DFT results

CrB-type niobium monoboride; r²SCAN; volume: 11.4 Å³ per atom; vs measured: volume 11.39 Å³/atom (diffraction)
SSn6Te5 [P-3m1], 4 GPa; GGA-PBEsol; volume: 27.7 Å³ per atom